DFT results

Q: What does MACE-MPA-0 (machine-learned potential) give for MoTaAs3 (C2/m)?
A: The V/N is 18.2 Å³/atom.

Task: estimate the PBEsol result for GdZnAsO (P4/nmm).
Answer: V/N 17.0 Å³/atom

Task: estimate the r²SCAN+D3(BJ) result for SnZnTe2 (P6_3mc).
Answer: V/N 33.1 Å³/atom

Q: What does r2SCAN give for SrPd (P2_1/m)?
A: The V/N is 27.3 Å³/atom.

Task: estimate the r²SCAN+rVV10 result for CaYPS (R3m).
Answer: V/N 23.1 Å³/atom

Q: What does EAM (force field) give for TiMo6 (Fmmm)?
A: The V/N is 15.9 Å³/atom.

Task: estimate the r2SCAN result for FrK2CrO4 (I-42m).
Answer: V/N 20.2 Å³/atom

Task: estimate the MACE-MPA-0 (machine-learned potential) result for CoPt3CuNi3 (C2).
Answer: V/N 13.0 Å³/atom

Q: What does PET-OMat-S (machine-learned potential) give for Zr6MnInBi (P-6)?
A: The V/N is 22.1 Å³/atom.

Q: What does SevenNet-0 (machine-learned potential) give for CoCuPt2NiAl5 (Amm2) (remark: doubtful: it relaxed to a cell whose proportions differ from the given one's by over 8%)?
A: The V/N is 13.6 Å³/atom.

Task: estimate the HSE06 result for RbUO3 (Pm-3m).
Answer: V/N 16.1 Å³/atom
Experiment gives it a volume of 16.15 Å³/atom (diffraction).

Task: estimate the MACE-MPA-0 (machine-learned potential) result for Fe3Co2Ni5 (P2/m).
Answer: V/N 11.3 Å³/atom

Task: estimate the r²SCAN+D3(BJ) result for antiperovskite Ba3SnO (Pm-3m).
Answer: V/N 32.6 Å³/atom
As measured, Ba3SnO (Pm-3m) has a volume of 32.34 Å³/atom (diffraction).

Q: What does r2SCAN give for Mg2Zn3S4Se (Cm)?
A: The V/N is 21.4 Å³/atom.

Q: What does r²SCAN+D3(BJ)-ATM give for GeAsSe (C2/m)?
A: The V/N is 25.1 Å³/atom.
Measurements on GeAsSe (Pnna) find a volume of 24.94 Å³/atom (diffraction).

Q: What does r2SCAN give for CaHfIrGa (F-43m)?
A: The V/N is 17.6 Å³/atom.

Q: What does PET-OMAD-S (machine-learned potential) give for Sc10SnSiSe8 (P4/m)?
A: The V/N is 20.2 Å³/atom.

Task: estimate the r²SCAN+D3(BJ) result for MgI2 (R-3m).
Answer: V/N 34.4 Å³/atom
When MgI2 (P-3m1) is measured, the volume is 34.18 Å³/atom (150 K, diffraction).

Task: estimate the SevenNet-l3i5 (machine-learned potential) result for V4Rh (C2/m).
Answer: V/N 13.6 Å³/atom

Q: What does PBEsol give for LaY5SbAs5 (P1)?
A: The V/N is 25.3 Å³/atom.

Q: What does r2SCAN give for TiHg (P4/mmm)?
A: The V/N is 18.6 Å³/atom.
As measured, it has a volume of 18.29 Å³/atom (diffraction).

Q: What does PBEsol give for YTaN2O (Pmc21)?
A: The V/N is 12.8 Å³/atom.

Q: What does PBEsol give for Ir10NiPd (I4/mmm)?
A: The V/N is 13.9 Å³/atom.

Q: What does r2SCAN give for InNbO4 (C2/c)?
A: The V/N is 11.6 Å³/atom.
In the lab, InNbO4 (P2/c) shows a volume of 11.96 Å³/atom (diffraction).